Calculated properties

Compound; Space group; Functional; ΔE_f [eV/atom]; measured
LiGa; P6₃/mmc; r²SCAN; -0.34; LiGa (Fd-3m): formation enthalpy = -69 kJ/mol (by direct reaction calorimetry)